Benchmark for Li8CeO6 (R-3)

Lattice constant c
- experiment: 16.027 Å (X-ray diffraction)
- calculated, PBEsol: 16.02 Å

Lattice constant a
- experiment: 5.643 Å (X-ray diffraction)
- calculated, PBEsol: 5.58 Å